Q: What does MACE-MPA-0+D3(BJ) (machine-learned potential) give for KLiMgO₂ [C2/m] (remark: without LO-TO splitting)?
A: The highest zone-center phonon is 594 cm-1.

Q: What does MACE-MPA-0 (machine-learned potential) give for Cs₂MnBr₆ [Fm-3m] (remark: without LO-TO splitting)?
A: The highest zone-center phonon is 248 cm-1.

Task: estimate the MACE-MPA-0 (machine-learned potential) result for Ni₃AuBi₈ [R-3] (remark: without LO-TO splitting).
Answer: highest zone-center phonon 184 cm-1

Q: What does GGA-PBEsol give for zinc germanium dinitride [R3m] (remark: without LO-TO splitting)?
A: The highest zone-center phonon is 780 cm-1.
As measured, ZnGeN2 (Pna21) has a highest zone-centre phonon of 785.9 cm⁻¹ (single crystal, polarized micro-Raman).

Task: estimate the PET-OMat-S (machine-learned potential) result for MgAgP [F-43m] (remark: without LO-TO splitting).
Answer: highest zone-center phonon 256 cm-1

Task: estimate the PET-OMat-S (machine-learned potential) result for Sr₂GeAsSb [P-1] (remark: without LO-TO splitting).
Answer: highest zone-center phonon 248 cm-1

Task: estimate the PET-OMat-S (machine-learned potential) result for YIrBi [P-62m] (remark: without LO-TO splitting).
Answer: highest zone-center phonon 163 cm-1

Task: estimate the GGA-PBEsol result for TiNi2Si6 [P-3m1] (remark: without LO-TO splitting).
Answer: highest zone-center phonon 412 cm-1

Task: estimate the PET-OMat-S (machine-learned potential) result for IrRhCoCu [P3m1] (remark: without LO-TO splitting).
Answer: highest zone-center phonon 272 cm-1

Task: estimate the GGA-PBEsol result for Ba3Ga2Ge2 [Immm] (remark: without LO-TO splitting).
Answer: highest zone-center phonon 234 cm-1

Q: What does GGA-PBEsol give for TiVAl₂ [I4/mmm] (remark: without LO-TO splitting)?
A: The highest zone-center phonon is 340 cm-1.

Q: What does SevenNet-0 (machine-learned potential) give for YTaGe [P4/nmm] (remark: without LO-TO splitting)?
A: The highest zone-center phonon is 165 cm-1.